Calculated properties

[DFT-r2SCAN] tetragonal Li2 O7 Ta2 Y1 (I4/mmm): cell volume per atom = 12 Å³ per atom
[DFT-r2SCAN] orthorhombic Gd2 Na1 Se3 (Immm): cell volume per atom = 25 Å³ per atom
[r²SCAN+rVV10] cubic Mg4 Nb6 O19 (I23): cell volume per atom = 12 Å³ per atom
[DFT-r2SCAN] rhombohedral Ge1 N3 Sr3 (R-3): cell volume per atom = 19 Å³ per atom
[DFT-r2SCAN] tetragonal Ca2 Mn1 O4 (I4/mmm): cell volume per atom = 11 Å³ per atom
[DFT-r2SCAN] cubic Ho1 Li1 Rh2 (Fm-3m): cell volume per atom = 16 Å³ per atom
[r²SCANh] tetragonal Ga1 O6 Ta1 Ti1 (P42nm): cell volume per atom = 11 Å³ per atom
[DFT-r2SCAN] CuAlBr4 (P-42c): cell volume per atom = 29 Å³ per atom; vs experiment: volume = 29.04 Å³/atom (293 K, diffraction)
[DFT-r2SCAN] hexagonal In1 N1 Sc2 (P63/mmc): cell volume per atom = 17 Å³ per atom
[r²SCAN+U] MgV5O12 (P1): cell volume per atom = 13 Å³ per atom
[DFT-r2SCAN] Ca2HgCdSe4 (I-42m): cell volume per atom = 32 Å³ per atom
[DFT-r2SCAN] InGaTe (P3m1): cell volume per atom = 28 Å³ per atom
[r²SCAN+rVV10] Y4Sb3S (R-3m): cell volume per atom = 27 Å³ per atom
[r²SCANh] thortveitite-type In2Si2O7: cell volume per atom = 12 Å³ per atom; vs experiment: volume = 11.89 Å³/atom (300 K, diffraction)
[r²SCANh] wurtzstannite Cu2ZnSiSe4: cell volume per atom = 21 Å³ per atom
[rev-vdW-DF2] rhombohedral F3 Hg1 Na1 (R3c): cell volume per atom = 15 Å³ per atom